SevenNet-0 (machine-learned potential) gives NbZr2O6 (space group Immm) a Voigt–Reuss–Hill shear modulus of 80.77 GPa and an E_Hill of 214.7 GPa.
LDA predicts that NaCl-type CdTe has a DOS within ~0.2 eV of EF of 0.478 states/eV per atom and an avg. Fermi velocity vF of 5.569 10⁵ m/s.
PET-OMAD-S (machine-learned potential) gives HgSeTe2Zn2 (space group I-4m2, no. 119) (remark: without LO-TO splitting) an ω_max(Γ) of 191 cm-1.
rigid-ion Morse (force field) gives ordered Mg0.5Zn0.5O (space group R3m, no. 160) (-1.6% biaxial strain in the (0001) plane) an E_strain of 4.552 meV atom⁻¹ and an average in-plane normal stress (+ tensile, − compressive) of -3.898 GPa.
PBE predicts that ordered Cs0.25K0.75 (space group Fm-3m, no. 225) has a volumetric mass density of 1.285 g cm⁻³.
WC gives β-Si3N4 (space group P63/m) (at 5 GPa) a hole effective mass mh* harmonically averaged over directions of 0.991 m₀.
MACE-MPA-0 (machine-learned potential) predicts that FeNi (space group Pm-3m, no. 221) has an E_form of 0.1 eV per atom.
PBEsol predicts that Mn2O5Sr2 (space group Pbam, no. 55) (-1.5% biaxial strain in the (010) plane) (remark: not the ground state) has a maximum atom-resolved spin moment of 3.429 Bohr magnetons, an E_strain of 4.422 meV atom⁻¹ and an average in-plane normal stress (+ tensile, − compressive) of -3.772 GPa. Experimentally, Mn2O5Sr2 (Pbam) has an ordered moment of 3.44 μB (for Mn, at 20 K, by neutron diffraction, on a powder).
PBE gives FeNiB2 (space group Amm2) a net spin moment of 0.3 μ_B/atom.
PBEsol predicts that ordered CuGa0.5Al0.5O2 (space group P-3m1, no. 164) has an average electron effective mass of 0.54 m₀.
PBEsol predicts that Ca2O6SnTi (space group I4/m, no. 87) has an εs of 53.
PBEsol gives ReSe4W (space group P-6m2, no. 187) (remark: doubtful: it includes the strain energy of another functional's geometry) an E_form of -0.3 eV per atom.
PBE gives Ag3Sn2Zn3 (space group Pmm2, no. 25) a DOS within ~0.2 eV of EF of 0.294 states/eV per atom.
HSE06@PBE predicts that a sheet of BSb has an electron affinity of 4.0 eV.
r2SCANh predicts that ordered Hf0.75Ti0.25O2 (space group P2/m, no. 10) has a theoretical direct gap Eg,dir of 3.632 eV.
PBE gives Al3As2Sb (space group P3m1, no. 156) (on the lattice of Ga3As2Sb) a theoretical direct gap Eg,dir of 0.556 eV.